InAl3O6 in R-3, R-3 order with 12% unlike pairs
functional: MACE-MPA-0 (machine-learned potential)
ΔH<sub>f</sub>: -2.7 eV per atom

Mo<sub>2</sub>ZrN<sub>3</sub> in P6<sub>3</sub>22, hexagonal
functional: DFT (LDA)
elastic constant C<sub>33</sub>: 796.4 GPa
elastic constant C<sub>44</sub>: 231.8 GPa

AlScO<sub>3</sub> in Cm, monoclinic, -2.4% axial strain along [100] at fixed cross-section
functional: hybrid DFT (HSE06)
calculated VBM–CBM gap: 5.0 eV

Zn<sub>2</sub>SbBr in R-3m, rhombohedral
functional: DFT (r2SCAN)
density of electronic states g(E) within roughly 0.2 eV on either side of the Fermi level: 0.238 states/eV per atom
mean Fermi velocity ⟨v<sub>F</sub>⟩: 8.193 10⁵ m/s

SnCSi6 in P-42m, -0.5% biaxial strain in the (001) plane
functional: DFT (PBE)
strain energy per atom: 0.511 meV per atom
average of the two in-plane principal stresses (tension taken as positive): -0.821 GPa

PtVS<sub>4</sub> in C2/m, monoclinic
functional: DFT (PBE)
calculated VBM–CBM gap: 0.0 eV

La<sub>2</sub>MgO<sub>4</sub> in I4/mmm, tetragonal, under biaxial strain of +0.8% in the (001) plane
functional: DFT (r2SCAN)
strain energy per atom: 1.195 meV per atom
average of the two in-plane principal stresses (tension taken as positive): 1.948 GPa

Al<sub>2</sub>NP in R3m, rhombohedral, +1% axial strain in the [1-100] direction
functional: DFT (PBEsol)
mean ε<sub>trans</sub>: -0.279 %

YF<sub>3</sub> in R-3c, rhombohedral
functional: RPBE
remark: doubtful
relative energy vs. the Pm-3m polymorph: 0.08 meV per atom

ZnCd<sub>2</sub>MgTe<sub>4</sub> in Cm, monoclinic, under biaxial strain of -1% in the (001) plane
functional: DFT (PBE)
cell length a: 15.05 Å
unit cell dimension b: 4.535 Å
lattice parameter c: 8.031 Å
density ρ: 5.065 g/cc
mean nearest-neighbour distance: 2.755 Å
shortest Cd nearest-neighbour distance: 2.835 Å

SnSe<sub>2</sub>, 2D form, +1% equibiaxial in-plane strain
functional: HSE06@PBE
electron affinity: 5.2 eV

Sn2SbNbO6 in Pmm2
functional: DFT (PBEsol)
ΔH<sub>f</sub>: -1.5 eV per atom

NiSi in Pmmn, orthorhombic, pressurized to 8 GPa
functional: MACE-MPA-0 (machine-learned potential)
remark: doubtful: it relaxed to a cell whose proportions differ from the given one's by over 8%; without LO-TO splitting
ω<sub>max</sub>(Γ): 368 1/cm
measured: NiSi (Pnma): highest zone-centre phonon = 398 cm⁻¹ (film, Raman scattering at room temperature)

Ba2HfZrP4 in P4mm
functional: MACE-MPA-0 (machine-learned potential)
elastic constant C<sub>11</sub>: 14.72 GPa
elastic constant C<sub>12</sub>: 120.7 GPa
elastic constant C<sub>13</sub>: 27.79 GPa
elastic constant C<sub>33</sub>: 64.57 GPa
elastic constant C<sub>44</sub>: 9.82 GPa

Mo4SSe3Te4 in P3m1, -1.6% biaxial strain in the (0001) plane
functional: DFT (LDA)
calculated VBM–CBM gap: 0.0 eV

MoSnSe<sub>2</sub>S<sub>2</sub> in P3m1, trigonal
functional: PET-MAD-S 1.6 (machine-learned potential)
remark: doubtful: it includes the strain energy of another functional's geometry
ΔH<sub>f</sub>: -0.4 eV per atom